Simulation summary

According to r2SCAN meta-GGA, YbTcRhSi₂ [I-4m2] has a states at the Fermi level of 1.02 per eV per atom.

According to r2SCAN meta-GGA, Mo₅Pt₃ [Cmmm] has an energy of formation of -0.20 eV/atom.

At the r2SCAN+rVV10 level, C5H16NO5P [P-1] shows a volume of 7.9 Å³/atom. When C5H16NO5P (P-1) is measured, the volume is 8.46 Å³/atom (193 K, diffraction).

At the r2SCAN+U level, Na₂NiPtO₄ [P2/m] shows an energy above hull of 0.0 meV/atom, a density of 7.02 g/cm³ and a formation energy with spin-orbit coupling of -1.382 eV/atom.

According to r2SCAN meta-GGA, Zr2Ag2Al [Cmmm] has a calculated band gap of 0.00 eV.

At the r2SCAN+U level, NaMgUCl₆ [P-31c] shows an electron mass (in the ab plane) of 8.5 m_e and an electron mass (along c) of 22 m_e.

At the r2SCAN meta-GGA level, Nb₄CuGaC₂ [P-6m2] shows a nearest neighbours (Nb–C) of 2.17 Å, a nearest neighbours (Nb–Cu) of 2.72 Å and a nearest neighbours (Nb–Ga) of 2.83 Å.

At the r2SCAN meta-GGA level, RbOs₂O₆ [Fd-3m] shows an absorption of a small sphere in water (400 to 700 nm) of 30 μm²/μm³ and an absorption of a small sphere in water (700 to 1350 nm) of 9.2 μm²/μm³.

At the r2SCAN meta-GGA level, TiMo₅ [C2/m] shows a permittivity at 633 nm (ε1) of -1.1 and a permittivity at 633 nm (ε2) of 28.

According to r2SCAN+U, K₂CuUCl₈ [P2/m] has a mean electron mass of 3.50 m_e.

According to r2SCAN+rVV10, K2ReOCl5 [Pnma] has an electrons per atom (filled shells, Cl 3p) of 5.5 and a band centre from the valence band top (filled shells, Cl 3p) of -3.38 eV.

According to r2SCAN meta-GGA, ordered CaPd₂Ga₀.₅Al₁.₅ [P-4m2] has a shear modulus of 19.9 GPa, a Young's modulus of 55.7 GPa, a Poisson ratio of 0.40, a density of 5.77 g/cm³, a hydrostatic bulk modulus of 93.4 GPa and a universal anisotropy index of 1.4.

According to r2SCAN meta-GGA, Y₆P₅Se [C2/m] has a bulk modulus of 90 GPa.

According to r2SCAN meta-GGA, Ca₃Y₅ [P4/mmm] has a net moment of 0.00 μB/atom.

According to r2SCAN meta-GGA, Y₄FeSb [C2/c] has an electrons per atom (filled shells, Y 4d) of 2.1, a band centre from the Fermi level (filled shells, Y 4d) of -1.56 eV, an electrons per atom (filled shells, Fe 3d) of 6.7, a band centre from the Fermi level (filled shells, Fe 3d) of -2.46 eV, an electrons per atom (filled shells, Sb 5s) of 1.5 and a band centre from the Fermi level (filled shells, Sb 5s) of -9.84 eV.

At the r2SCAN meta-GGA level, ordered ScAs₀.₂P₀.₈ [I4/m] shows a mean Bader charge (Sc) of 1.71 e, a mean Bader charge (As) of -1.62 e and a mean Bader charge (P) of -1.73 e.